First-principles data

[PBE] Mg2CrNi5B2 (space group P4/mbm, no. 127): largest on-site spin moment = 2.730 μ_B
[MACE-MPA-0+D3(BJ) (machine-learned potential)] sodium hexafluoroindate (Na3InF6) (space group Fm-3m, no. 225), at 10 gigapascals: atomic volume = 13.1 Å^3/atom
[PBEsol] Ga5AlN6 (space group Pm, no. 6): mean N-site bond distance (CN = 4) = 1.939 Å
[LAK] Cd5Zn3S7Se (space group R3m): conduction-band effective mass = 0.18 m0
[PBEsol] RuCoSi4 (space group R-3m), at 3 GPa: volumetric strain = -1.538 %
[PBEsol] FeCo2NiB4 (space group Pm, no. 6), +2% [010] uniaxial strain, lateral dimensions fixed: E_strained − E_unstrained = 4.097 meV per atom, uniaxial stress (tension positive) = 9.552 GPa
[PBEsol] YLuAl2O6 (space group P-3m1, no. 164), uniaxial strain ε = +1.2% along [0001]: calculated bandgap energy = 3.48 eV
[PBEsol] TiGeO4 (space group Pnc2, no. 30): calculated minimum direct energy gap = 2.783 eV
[LDA] ScIn2P2As (space group P-6m2): atomic volume = 26.5 Å^3/atom
[PBE] BaAl2ZrO6 (space group Imm2, no. 44): lattice parameter a = 5.521 Å, b = 7.611 Å, c = 5.372 Å, theoretical density = 5.569 g/cm3, average nearest-neighbor distance = 2.009 Å
[PBE] AlBN2 (space group P-3m1, no. 164): calculated minimum direct energy gap = 2.102 eV
[revPBE] ZrTiS4 (space group P4/nbm), started as P4/nbm (remark: doubtful: it includes the strain energy of another functional's geometry): formation energy from the elements = -1.08 eV/atom
[PBEsol] MnCuCd2 (space group P4/mmm), +1.2% biaxial strain in the (001) plane: N(E) within ~0.2 eV of EF = 0.638 states/eV per atom, spin polarization P close to the Fermi level = -52.96 %, largest on-site spin moment = 3.811 μ_B
[MACE-MPA-0 (machine-learned potential)] Ga3Al3N2As4 (space group P3m1, no. 156): lowest zone-center optical phonon frequency (negative if imaginary) = 42.31 cm^-1
[PBE+D3(BJ)] WMo3S7Se (space group P3m1, no. 156), (0001) biaxial strain, ε = -1%: hole eff. mass (directional harmonic avg.) = 1.049 m0, E_strained − E_unstrained = 3.136 meV per atom, mean biaxial stress (tension positive) = -2.897 GPa
[SCAN] V2IrNiSi2 (space group R3m, no. 160): atomic volume = 14.4 Å^3/atom
[r2SCAN] PbRu2HfO6 (space group P4/mmm): atomic volume = 11.7 Å^3/atom
[PBEsol] PtNiSi2 (space group P4mm, no. 99), uniaxial strain ε = +3% along [100]: N(E) within ~0.2 eV of EF = 0.272 states/eV per atom, average vF = 5.523 10⁵ m/s, E_strained − E_unstrained = 2.194 meV per atom, uniaxial stress (tension positive) = 1.991 GPa
[PBE] Co3In2 (space group P-3m1) (remark: not the ground state): formation energy from the elements = 0.21 eV/atom
[r2SCAN] ordered Sn0.5Ge0.5O2 (space group R-3m, no. 166): lattice parameter a = 5.929 Å, c = 29.03 Å, theoretical density = 2.878 g/cm3, average nearest-neighbor distance = 1.768 Å
[LDA] B2NP (space group P-6m2, no. 187) (remark: doubtful): Hill shear modulus = 50.25 GPa, Young's modulus (Voigt–Reuss–Hill average) = 128.2 GPa, single-crystal elastic constant C11 = 480.6 GPa, single-crystal elastic constant C12 = 223.0 GPa, single-crystal elastic constant C13 = 1.24 GPa, single-crystal elastic constant C33 = 32.34 GPa
[PBEsol] zinc-blende indium monoarsenide (space group F-43m, no. 216), (111) biaxial strain, ε = +2.4%: E_strained − E_unstrained = 10.77 meV per atom, mean biaxial stress (tension positive) = 2.519 GPa
[PBEsol] ZrCuPb2 (space group P4/nmm, no. 129): lowest zone-center optical phonon frequency (negative if imaginary) = 30.08 cm^-1
[PBE] Zr4Co7Ge6 (space group Im-3m): N(E) within ~0.4 eV of EF = 0.508 states/eV per atom
[PET-OMat-S (machine-learned potential)] CoCu2Sn (space group P4mm): Hill shear modulus = 34.11 GPa, Young's modulus (Voigt–Reuss–Hill average) = 93.66 GPa, single-crystal elastic constant C11 = 142.9 GPa, single-crystal elastic constant C12 = 118.2 GPa, single-crystal elastic constant C13 = 98.87 GPa, single-crystal elastic constant C33 = 190.9 GPa
[LDA] ordered W0.5Mo0.5 (space group Cmme, no. 67), (010) biaxial strain, ε = +1%: calculated bandgap energy = 0.00 eV
[GLLB-SC] HfZrS2Se2 (space group P3m1, no. 156), (0001) biaxial strain, ε = -1.2%: hole eff. mass (directional harmonic avg.) = 0.326 m0
[r2SCAN+rVV10] VNbO4 (space group Pmma, no. 51), in the ferromagnetic phase: magnetic moment = 0.33 μ_B/atom
[HSE06] Y2MnSe4 (space group Fd-3m, no. 227): largest on-site spin moment = 4.511 μ_B
[PBE] BaMnSb2 (space group I4/mmm, no. 139): largest on-site spin moment = 3.770 μ_B [experimental value: ordered moment = 3.95 μB (for Mn, at 4 K, by neutron diffraction, on a single crystal)]
[rev-vdW-DF2] lithium gallium ditelluride (LiGaTe2) (space group R3m, no. 160): formation energy from the elements = -0.53 eV/atom
[PBE+D3(BJ)] In2NP (space group P-6m2, no. 187): formation energy from the elements = 0.72 eV/atom